## trigonal GeSb$_{2}$As$_{2}$Te$_{4}$ [P3m1]
vdW-DF3-opt2 results
net moment: 0.00 μB per atom

## WO3 [Cmcm]
r2SCAN+rVV10 results
density: 7.12 g/cm³
cohesive energy: 6.47 eV/atom
states at Fermi level: 0.101 per eV per atom
observed: WO3 (P21/c): density = 7.27 g/cm³, cohesive energy = 2439.8 kJ/mol (enthalpy of atomisation at 298.15 K)

## orthorhombic KNaSO$_{4}$ [Ama2]
HSE06 results
net moment: 0.00 μB per atom

## orthorhombic CaBeB$_{2}$C [Pnma]
r²SCAN results
energy of formation: -0.35 eV per atom

## monoclinic rubidium hydroxide (RbOH) [P2$_{1}$/c]
PBE results
volume: 16.7 Å³ per atom

## triclinic (PHClF)(PCl$_{2}$F) [P1]
r2SCAN+D4 results
net moment: 0.00 μB per atom

## monoclinic Ba$_{3}$ZnS$_{4}$ [P2$_{1}$/m]
HSE06 results
calculated band gap: 2.95 eV

## orthorhombic CsAuTe [Cmcm]
HSEsol results
calculated band gap: 2.39 eV

## tetragonal LaNi$_{2}$Zn$_{2}$ [I4/mmm]
r²SCAN results
energy of formation: -0.27 eV per atom

## rhombohedral Ba$_{2}$Fe$_{3}$O$_{7}$ [R3m]
r2SCAN+U results
largest atomic moment: 3.67 μB
magnetisation: 0.00 T
lead of parallel spins over the best other order: -320 meV per magnetic atom

## NiRhP [P-62m]
the RPA on formation and cohesion (on PBEsol's orbitals) results
formation energy by the RPA: -0.55 eV per atom

## MgTi2O5 [Cmcm]
PET-OMat, quasi-harmonic to first order, on a structure that the potential relaxed and DFT didn't results
mean linear thermal expansion at 300 K by a learned potential: 9.0 10⁻⁶/K
mean linear thermal expansion from 300 to 1000 K by a learned potential: 10.7 10⁻⁶/K
mean Grüneisen parameter at 300 K by a learned potential: 1.56
thermal pressure coefficient at 300 K by a learned potential: 4.14 MPa/K
thermal expansion along a at 300 K by a learned potential: 2.2 10⁻⁶/K
thermal expansion along b at 300 K by a learned potential: 12.3 10⁻⁶/K
observed: linear thermal expansion coefficient = 10.2 10⁻⁶/K (pseudobrookite, 298 to 873 K, in situ neutron powder diffraction), linear thermal expansion coefficient = 8.22 10⁻⁶/K (298 to 773 K)

## BaBiBS4 [C2/m]
r²SCAN results
energy of formation: -1.11 eV per atom

## cubic Na$_{2}$SrSn [F$\bar{4}$3m]
HSE06 results
calculated least direct gap: 0.61 eV

## UPS [Pmma]
r²SCAN results
density: 8.22 g/cm³
energy above competing phases: -91 meV/atom
cohesive energy: 5.42 eV/atom
states at Fermi level: 0.51 per eV per atom

## rhombohedral CoFe$_{2}$GeO$_{6}$ [R3]
r2SCAN+U results
calculated least direct gap: 2.10 eV

## β-trimagnesium diarsenide [P$\bar{3}$m1]
r²SCAN results
rise of pressure for each kelvin at fixed volume and 300 K by r2SCAN: 3.03 MPa/K

## tetragonal Mn$_{6}$Pt$_{9}$Ga$_{4}$ [P$\bar{4}$m2]
r²SCAN results
energy of formation: -0.68 eV per atom

## tetragonal CdSiSb$_{2}$ [I$\bar{4}$2d]
r2SCAN+rVV10 results
energy of formation: 0.04 eV per atom

## LiNiVO4 [Imma]
r2SCAN+U results
density: 4.36 g/cm³
energy above competing phases: -8 meV/atom
observed: LiNiVO4 (spinel, Fd-3m): density = 4.328 g/cm³ (X-ray density)

## monoclinic Fe$_{2}$VO$_{5}$ [Cc]
r2SCAN+U results
density: 4.87 g/cm³
energy above competing phases: 18 meV/atom

## Ba3GaGeH5 [R3m]
DD-RSH-CAM with spin-orbit coupling results
calculated band gap: 1.43 eV

## hexagonal TiTa$_{4}$SiC$_{4}$ [P6$_{3}$mc], treated as non-magnetic
PBE results
density: 11.67 g/cm³
cohesive energy: 8.01 eV/atom
states at Fermi level: 0.42 per eV per atom

## triclinic Hg$_{3}$SCl$_{2}$ [P$\bar{1}$]
r2SCAN+rVV10 results
volume: 26.2 Å³ per atom